When the Hf2CSi (100) surface [Pmn2_1, orthorhombic] (8.0 Å slab) is calculated with GGA-PBE (remark: doubtful: it includes the strain energy of another functional's geometry), the surface energy is 2.00 J/m². We ran GGA-PBEsol on TiTa2C3 [Immm, orthorhombic] and found that its density of states within about 0.4 eV of the Fermi level is 0.298 states/eV per atom. We ran GGA-PBEsol on ordered Sn0.25Ge0.375Si0.375 [Cm, monoclinic] and found that its lattice constant a is 15.22 Å, its lattice constant b is 4.080 Å, its lattice constant c is 7.089 Å and its β of the conventional cell is 117.6 °. We ran MACE-MPA-0 (machine-learned potential) on a neutral Pt antisite on the Si site (next to 4 Hf, 3 Pt and 3 Si) in PtHfSi2 [Pmn2_1, orthorhombic] (relative to the pure elements, supercell of 32 atoms) and found that its formation energy is -1.36 eV. We ran LDA on 1T-TiSe2 and found that its density of states within about 0.2 eV of the Fermi level is 0.324 states/eV per atom and its mean Fermi velocity is 4.523 10⁵ m/s. When an In substitutional on Pb in a sheet of PbSb2Te4 (1 out of 4) is calculated with GGA-PBEsol, the substitution energy is 0.44 eV. When the NiCoSi4 (11-20) surface [R-3m, rhombohedral] (5.7 Å slab) is calculated with GGA-PBEsol, the surface energy is 1.85 J/m². When the (010) surface of Pt2GeSi [Pmc21] (12.2 Å film) is calculated with GGA-PBE, the surface energy is 1.58 J/m². When the neutral As vacancy (site 2 of 3) in Al2In4As3Sb3 [P1, triclinic] (supercell of 24 atoms) is calculated with PBEsol+D3(BJ) (remark: doubtful), the net spin moment of the cell is 0.001 μB and the largest spin moment on one atom is 0.000 μB. We ran GGA-PBEsol on AlSc2N3 [C2/m, monoclinic] and found that its hole mass (harmonic mean over directions) is 0.398 m_e. We ran r2SCAN+D3(BJ) on a Bi substitutional on Se (site 2 of 3) in WNbSSe3 [P3m1, trigonal] (8.33% Bi substitution) (remark: doubtful) and found that its density of states within about 0.4 eV of the Fermi level is 0.472 states/eV per atom. When the (100) surface of BaSrF4 [Pmn21] (6.0 Å film) is calculated with PET-MAD-S 1.6 (machine-learned potential), the surface energy is 0.64 J/m². When the (001) surface of NaH [Fm-3m] (12.0 Å film) is calculated with GGA-PBE, the electron affinity is 0.91 eV. When the neutral Rh vacancy in Al2RhLi [Fm-3m, cubic] (supercell of 32 atoms) is calculated with r²SCAN, the density of states within about 0.4 eV of the Fermi level is 0.339 states/eV per atom. When the ordered GaP0.5As0.5 (100) surface [C2/m, monoclinic] (19.7 Å slab) is calculated with PBE+D3, the electron affinity is 4.52 eV. When PbSb2O6 [P-31m] is calculated with LDA (remark: doubtful: it includes the strain energy of another functional's geometry), the formation energy is -1.65 eV per atom. When ordered NiAl1.5In1.5 [P2/m, monoclinic] is calculated with LDA, the density of states within about 0.4 eV of the Fermi level is 0.406 states/eV per atom. When Bi2MnTe4 [R-3m, rhombohedral] is calculated with PBE+D3(BJ), the volume is 30.5 Å³ per atom. In experiments on Bi2MnTe4 (R-3m), the volume is 31.69 Å³/atom (diffraction). When Fe substituting for Pt (12-fold site) in Pt5HgP [P4/mmm] (1 in 20) is calculated with MACE-MPA-0 (machine-learned potential), the substitution energy is 0.58 eV. When the monoclinic Ga2S3 (010) surface (6.6 Å slab) is calculated with PBE+D3(BJ) (remark: doubtful: it includes the strain energy of another functional's geometry), the surface energy is 0.55 J/m². We ran PET-OMat-S (machine-learned potential) on the neutral vanadium vacancy in VMoSeTe3 [P3m1, trigonal] (relative to the pure elements, supercell of 24 atoms) (remark: doubtful: it includes the strain energy of another functional's geometry) and found that its formation energy is 1.92 eV. When the In (10-10) surface [P6_3/mmc, hexagonal] (5.8 Å slab) is calculated with PBE+D3, the surface energy is 0.45 J/m². Experiment gives In (I4/mmm) a mean surface energy of 0.6 J/m². When a two-dimensional (2D) nanosheet of SnSeS is calculated with GGA-PBEsol, the formation energy is -0.37 eV per atom. When the ZnHgMgTe3 (11-20) surface [P3m1, trigonal] (6.7 Å slab) is calculated with GGA-PBE, the surface energy is 0.29 J/m². We ran PBE+D3(BJ) on a two-dimensional (2D) nanosheet of HfSeTe [Cm, monoclinic] (1-layer-thick film) and found that its density of states within about 0.2 eV of the Fermi level is 0.191 states/eV per atom. When the L10 PtNi (110) surface [P4/mmm, tetragonal] (13.3 Å slab) is calculated with vdW-DF-cx, the density of states within about 0.2 eV of the Fermi level is 1.617 states/eV per atom, the spin polarisation near the Fermi level is -46.96 % and the largest spin moment on one atom is 0.775 μB. When the Zr2N (001) surface [P4_2/mnm, tetragonal] (6.6 Å slab) is calculated with vdW-DF-cx, the density of states within about 0.2 eV of the Fermi level is 0.947 states/eV per atom. We ran LDA on the GaLiS2 (100) surface [Pmn2_1, orthorhombic] (9.5 Å slab) and found that its ionization energy is 6.17 eV. When neutral H in an interstitial position in chalcopyrite GaCuS2 (supercell of 32 atoms) is calculated with GGA-PBEsol, the largest shift of a host atom is 0.442 Å. When a neutral Zr vacancy in rock-salt ZrN [Fm-3m] (32-atom cell, Zr-rich) is calculated with GGA-PBEsol, the formation energy is 3.63 eV. We ran HSE on Al4In2As3P3 [P3m1, trigonal] and found that its calculated band gap is 1.66 eV. We ran GGA-PBEsol on a two-dimensional (2D) nanosheet of ordered Sn0.5Ge0.5S0.5Se0.5 (remark: doubtful) and found that its ionization energy is 4.46 eV.